Calculated properties

Within GW (G0W0@PBE), cubic perovskite caesium lead fluoride (biaxial ε_∥ = +1.5%, (001) plane) is found to have a theoretical band gap E_g of 4.7 eV.

tetragonal dimanganese antimonide was studied in PET-OMat-S (machine-learned potential), where its atomic volume equals 17 A^3/atom. Experiment gives it a volume of 18.17 Å³/atom (diffraction).

Within PBEsol, cubic zirconium(IV) oxide (at 6 GPa) is found to have a theoretical band gap E_g of 3.4 eV. In the lab, ZrO2 (cubic fluorite, Fm-3m) at ambient pressure shows a band gap of 5.8 eV (indirect).

Co8Ta3Ti (P3m1, no. 156) (uniaxial [0001] strain of +1.5%) was studied in PBEsol, where its theoretical band gap E_g equals 0.0 eV.

TiTaCN (R3m, no. 160) was studied in PBEsol, where its a equals 3.065 angstrom, its c lattice constant equals 15.05 angstrom, its density ρ equals 10.37 g/cm3 and its average nearest-neighbor distance equals 2.149 angstrom.

Ga2InScO6 (P-3m1, no. 164) was studied in PBEsol, where its m_e* equals 0.30 m_0.

Ti3SrBa2O9 (Cmmm, no. 65) was studied in rigid-ion Morse (force field), where its bulk modulus B_0 equals 164 GPa.

ordered FeAs0.5Sb0.5 (Amm2, no. 38) (biaxial ε_∥ = +1%, (001) plane) was studied in PBEsol, where its longest center-to-vertex distance in the As coordination polyhedron equals 2.460 angstrom and its strain perpendicular to the (001) plane equals -1.134 %.

WSb (P63/mmc) (on the lattice of CrSb) was studied in LDA (remark: doubtful), where its average Fermi velocity equals 3.186 10⁵ m/s.

Within PBEsol, ordered NiP0.5As0.5 (P-6m2, no. 187) (biaxial ε_∥ = +2%, (0001) plane) (remark: without LO-TO splitting) is found to have a highest phonon wavenumber at q = 0 (without LO–TO splitting) of 331 cm^-1.

Within PBEsol, Sr2ZrHfO6 (I4/m) is found to have an E_form of -3.6 eV/atom.

TaSbO5 (P2/m, no. 10) was studied in MS2, where its m_e* equals 0.29 m_0.

NiRuSi2 (P4/mmm, no. 123) (at 6 GPa) was studied in PBEsol, where its atomic volume equals 11 A^3/atom.

Within PBEsol, orthorhombic MgGeN2 (Pna21) (+1.5% biaxial strain in the (001) plane) is found to have a longest center-to-vertex distance in the N coordination polyhedron of 2.127 angstrom and a strain perpendicular to the (001) plane of -0.989 %.

Within PET-OMAD-S (machine-learned potential), SnSi5Ge6 (Cm) is found to have an atomic volume of 22 A^3/atom.

ordered Si0.5Ge0.4Sn0.1 (R3m, no. 160) (biaxial ε_∥ = +1.6%, (0001) plane) was studied in GFN1-xTB (tight binding), where its strain energy E_s equals 5.038 meV per atom and its average in-plane stress (tensile positive) equals 2.095 GPa.